First-principles data

Within DFT-r2SCAN, Ra2ZrSnO6 in No. 225 (+2% (001) biaxial strain, out-of-plane dimension fixed) is found to have a static relative permittivity of 28. AuSn in No. 187 was studied in HSE12s, where its DOS within ~0.2 eV of EF equals 0.392 states/eV per atom and its average band velocity magnitude at EF equals 11.90 10⁵ m/s. Within DFT-PBEsol, Cu2HgGeTe2SSe in No. 8 (uniaxial strain ∥ [001]: +1.2%) is found to have a DOS within ~0.2 eV of EF of 0.102 states/eV per atom, an E(ε) − E(0) of 0.730 meV/atom and an applied uniaxial stress (σ > 0 for tension) of 0.791 GPa. BaGe2Si2 in No. 164 was studied in DFT-PBEsol (remark: without LO-TO splitting), where its highest-frequency Γ mode without LO–TO splitting equals 318 cm-1. Within DFT-r2SCAN, Ni5Au in No. 123 is found to have a heat of formation of 0.1 eV/atom. RuRhPt2Al4 in P4mm was studied in DFT-PBEsol, where its volume equals 14 A^3/atom. Within DFT (LDA), Li2CdSiTe4 in I-42m is found to have a volume of 28 A^3/atom. Within HISS, Ca2Li2SeTeF2 in No. 99 is found to have a second-order elastic constant C13 of 30.87 GPa, a second-order elastic constant C33 of 80.61 GPa, a second-order elastic constant C44 of 26.16 GPa, a Poisson's ratio (Hill) of 0.261, a polycrystalline longitudinal sound velocity of 4.830 km/s and a polycrystalline shear wave velocity of 2.748 km/s. Within DFT-r2SCAN, Ti2Au2CuZnAl2 in No. 115 is found to have a heat of formation of -0.3 eV/atom. NbRhSi in F-43m was studied in DFT-PBEsol, where its effective mass of electrons equals 0.17 m_e. Within PBE0+SOC, SrAg2S2 in No. 164 is found to have a calculated band gap of 2.6 eV. ordered In0.2Al0.8P in No. 8 was studied in DFT-r2SCAN, where its hole effective mass (harmonic mean over directions) equals 0.385 m_e and its Γ-point frequency of the computational cell's topmost phonon branch equals 444.1 cm-1. Within HSE06+D3(BJ), MgZnI3Br in No. 1 is found to have a volume of 36 A^3/atom. Within LAK, HgAl2 in No. 225 (remark: doubtful: it includes the strain energy of another functional's geometry) is found to have a heat of formation of 0.4 eV/atom. Within rev-vdW-DF2, SiP (silicon phosphide) in No. 166 is found to have a calculated band gap of 0.3 eV. As measured, SiP (Cmc21) has a band gap of 1.71 eV. Within DFT-HSE06, CsTaF6 in Fm-3m is found to have a calculated lowest direct bandgap of 8.719 eV, a Voigt–Reuss–Hill shear modulus of 3.66 GPa, a Hill Young's modulus EH of 9.88 GPa, a second-order elastic constant C11 of 28.25 GPa, a second-order elastic constant C12 of 2.39 GPa and a second-order elastic constant C44 of 0.98 GPa. Within DFT-r2SCAN, TaAl in No. 65 is found to have a DOS within ~0.2 eV of EF of 0.363 states/eV per atom, an average band velocity magnitude at EF of 6.203 10⁵ m/s, a Voigt–Reuss–Hill shear modulus of 55.81 GPa, a Hill Young's modulus EH of 150.7 GPa, a Poisson's ratio (Hill) of 0.350 and a polycrystalline longitudinal sound velocity of 4.817 km/s. Within SevenNet-l3i5 (machine-learned potential), Zr2CO in No. 99 is found to have a Voigt–Reuss–Hill shear modulus of 85.99 GPa, a Hill Young's modulus EH of 227.9 GPa, a second-order elastic constant C11 of 356.9 GPa, a second-order elastic constant C12 of 218.4 GPa, a second-order elastic constant C13 of 127.4 GPa and a second-order elastic constant C33 of 317.0 GPa. ZnAl2GeN4 in No. 6 was studied in DFT-r2SCAN, where its lowest ω_opt(Γ) (< 0 if imaginary) equals 143.1 cm-1, its relative permittivity εr (electronic contribution, averaged over directions) equals 4.901 and its long-wavelength index of refraction (isotropic average) equals 2.214. CdIn2S4 (cadmium indium sulfide) in No. 111 was studied in DFT-r2SCAN, where its heat of formation equals -0.8 eV/atom. Within r2SCAN+D3(BJ), In4TeSe2S in No. 6 is found to have a lowest ω_opt(Γ) (< 0 if imaginary) of 39.17 cm-1. Within DFT-PBEsol, alpha-NaFeO2-type SrHfN2 in R-3m is found to have a Voigt–Reuss–Hill shear modulus of 123.7 GPa, a Hill Young's modulus EH of 298.7 GPa, a second-order elastic constant C11 of 342.4 GPa, a second-order elastic constant C12 of 83.88 GPa and a second-order elastic constant C13 of 78.81 GPa. MgRhCuSn in No. 216 was studied in DFT-PBEsol, where its lowest ω_opt(Γ) (< 0 if imaginary) equals 104.1 cm-1. Ca2MgSi3 in No. 166 was studied in BLYP, where its DOS within ~0.2 eV of EF equals 0.314 states/eV per atom. Al2In2P3Sb in No. 25 was studied in DFT-PBEsol (remark: doubtful), where its relative permittivity εr (electronic contribution, averaged over directions) equals 10.93 and its long-wavelength index of refraction (isotropic average) equals 3.306. Within DFT-HSE06, L12 TiPd3 ((001) plane strained biaxially by +1%) is found to have a calculated band gap of 0.0 eV. Within PET-OMAD-S (machine-learned potential), Zn5GaSn in No. 123 is found to have a volume of 17 A^3/atom. Within HISS, Al4P3N in No. 221 is found to have a polycrystalline shear wave velocity of 5.398 km/s and a ΘD (elastic) of 738.7 K. Within HSE12s, Mn3HgTe4 in P1 (+3% uniaxial strain along [010], other dimensions held) is found to have a maximum spin magnetic moment on a single atom of 4.740 Bohr magnetons, an E(ε) − E(0) of 6.054 meV/atom and an applied uniaxial stress (σ > 0 for tension) of 1.900 GPa. Ni2Ge2STe3 in No. 160 was studied in DFT-HSE06, where its heat of formation equals -0.1 eV/atom. InB4N5 in No. 44 was studied in DFT-HSE06, where its calculated band gap equals 3.1 eV. Cd2HgMgSSe3 in No. 6 was studied in DFT-r2SCAN, where its heat of formation equals -0.8 eV/atom.